DFT results

In4Ga3PAs6 (space group R3m), -1.5% uniaxial strain along [0001], other dimensions held by r2SCAN => strain energy Es 2.561 meV/atom, uniaxial tensile stress (negative in compression) -2.080 GPa
simple cubic Bi (space group Pm-3m) by PBE => average volume per atom 35 Å3/atom [experimental value: Bi (R-3m): volume = 35.38 Å³/atom (diffraction)]
GeSi₂N₄ (space group P2₁/m), biaxial ε∥ = -2%, (001) plane by GFN1-xTB (tight binding) => strain energy Es 9.179 meV/atom, half-trace of the in-plane stress tensor (compression negative) -6.315 GPa
PTaO₄ (space group Cmmm), uniaxially strained by +3% along [010] by PET-OMAD-S (machine-learned potential) => average volume per atom 10 Å3/atom
zinc-blende carborundum, +3% equibiaxial strain in (111), other strain components zero by PBEsol => harmonic mean of the directional hole effective masses 0.493 m_e [experimental value: unstrained SiC (3C, F-43m): hole mass = 0.45 m_e]
ferroelectric LiNbO3 (space group R3c), -0.5% uniaxial strain along [1-100] by HSE06@PBE => calculated Eg 5.5 eV [experimental value: unstrained LiNbO3 (R3c): optical gap = 3.78 eV]
Ca2OF2 (space group Cmmm) by PBEsol (remark: doubtful) => harmonic mean of the directional hole effective masses 2.548 m_e
Li₂CuSn (space group F-43m) by PBEsol => min. optical phonon freq. at Γ (imag. as negative) 143.0 cm⁻¹
CuGaS₂ (copper thiogallate) (space group P3m1) by optB86b-vdW => calculated Eg 0.0 eV [experimental value: CuGaS2 (phase not stated): band gap = 2.53 eV (298 K, direct)]
SnSi₃ (space group P3m1) by PBEsol => bulk modulus B0 74 GPa
MgZnO₂ (space group P3m1), uniaxially strained by +0.8% along [0001] by PBE => average volume per atom 12 Å3/atom
PdNi₃ (space group P4/mmm) by PBEsol => average volume per atom 12 Å3/atom
K2PtC2 (space group P-3m1), +1% biaxial strain in the (0001) plane by PBEsol => calculated smallest direct gap 0.869 eV
alpha-disodium disulfide, uniaxially strained by +1% along [11-20] by PBE => CBM effective mass 0.36 m_e
Se (elemental selenium) (space group P3₁21), biaxial ε∥ = +3%, (0001) plane by PBE+D3(BJ) => calculated smallest direct gap 0.832 eV [experimental value: unstrained Se (P3221): smallest direct gap = 1.95 eV (at an unstated temperature)]
Cd₂SSe (space group P3m1) by PBE+D3(BJ) => calculated Eg 1.0 eV